DFT results

- InC₄O₂F₂ (space group #2): rev-vdW-DF2 calculated minimum direct band gap 1.546 eV
- Ba2Ca2SbBiS (space group I4mm): SOGGA calculated minimum direct band gap 0.381 eV
- Pt₃NiS₈ (space group #166): rev-vdW-DF2 (remark: doubtful: the gap is so narrow that the bands may be crossed or inverted) calculated minimum direct band gap 0.260 eV
- CaTe₂O₅ (space group #15): r2SCANh calculated minimum direct band gap 4.346 eV
- Mg₂Ti₃O₈ (space group #12): OFR2 calculated minimum direct band gap 2.777 eV
- AgMnTiS₄ (space group #74), -3% (001) biaxial strain: HSE06 (remark: doubtful) calculated minimum direct band gap 0.388 eV
- ScZrTaO₆ (space group #102): HSE06 calculated minimum direct band gap 4.694 eV
- CSe₂ (space group #136): rev-vdW-DF2 (remark: doubtful: it relaxed to a cell whose proportions differ from the given one's by over 8%) calculated minimum direct band gap 2.228 eV
- Ga5Al3As8 (space group Cm), at 8 GPa: r2SCAN calculated minimum direct band gap 1.544 eV
- Ba₂TlSbO₆ (space group #225): TASK calculated minimum direct band gap 0.771 eV
- La3Cu3Bi4 (space group I-43d), +2% uniaxial strain along [110], other dimensions held: HSE06 calculated minimum direct band gap 0.554 eV
- BeMgO₂ (space group #122): PBEsol calculated minimum direct band gap 4.622 eV
- ordered CsSbTe₀.₅Se₁.₅ (space group #1): B3LYP calculated minimum direct band gap 2.549 eV
- CdZrSi₂O₇ (space group #5): HLE16 calculated minimum direct band gap 4.867 eV
- CaH₂ (space group #136): B3PW91 calculated minimum direct band gap 4.496 eV, optical transition energy (median) 8.471 eV
- Ruddlesden-Popper Sr₂TiO₄ (space group #139), uniaxial [110] strain of +3%: HSE03 calculated minimum direct band gap 3.290 eV
- YBiO₃ (space group #164): WC calculated minimum direct band gap 2.286 eV [measured: YBiO3 (defective fluorite-type cubic, Fm-3m): smallest direct gap 3.6 eV (film, spectroscopic ellipsometry and optical transmission)]
- POF (space group P21): GW (G0W0 from HSE06) calculated minimum direct band gap 7.398 eV
- ordered In₀.₄Al₀.₆As₀.₂P₀.₈ (space group #160): HISS calculated minimum direct band gap 2.444 eV, mh* (harmonic average over directions) 0.299 m_e
- C₁₈H₁₀I₂N₂ (space group #14): r2SCAN+D3(BJ) calculated minimum direct band gap 2.310 eV
- C₁₀H₃₄N₄Na₂O₂₂P₄ (space group #2): HSE06+D3 (remark: doubtful: the cell isn't fully relaxed) calculated minimum direct band gap 5.702 eV, mh* (harmonic average over directions) 5.579 m_e
- C₆Cl₂N₄S₂ (space group #14), pressurized to 6 GPa: HSE06+D3 calculated minimum direct band gap 1.756 eV, mh* (harmonic average over directions) 2.172 m_e
- Hf₃SSe₃Te₂ (space group #8): HSE06 (remark: doubtful) calculated minimum direct band gap 0.423 eV
- ordered Sn₀.₅Ge₁.₅C₃ (space group #119): HSE06 (remark: doubtful) calculated minimum direct band gap 0.446 eV
- C₃H₅N₅ (space group #14), pressurized to 4 GPa: HSE06+D3(BJ) calculated minimum direct band gap 4.797 eV
- Cu₄ZrS₄ (space group #121): PBE0-1/3 calculated minimum direct band gap 4.281 eV, optical transition energy (median) 7.088 eV
- Ba4Au2SbP (space group P2/m): HSE06 calculated minimum direct band gap 0.452 eV
- CI₄ (space group #121), uniaxial [110] strain of -0.8%: r2SCAN+D3(BJ) calculated minimum direct band gap 1.130 eV
- CdInGaGeN₄ (space group #82), uniaxial [100] strain of -1%: SOGGA11-X calculated minimum direct band gap 3.588 eV
- C₃H₃IO₂ (space group #64), pressurized to 2 GPa: HSE06+D3(BJ) calculated minimum direct band gap 3.372 eV, mh* (harmonic average over directions) 2.631 m_e
- RuIn₃ (space group #136), -1.5% (110) biaxial strain: EV93 calculated minimum direct band gap 0.582 eV
- Hg₂Be₃Se₅ (space group #160): HSE06 calculated minimum direct band gap 0.780 eV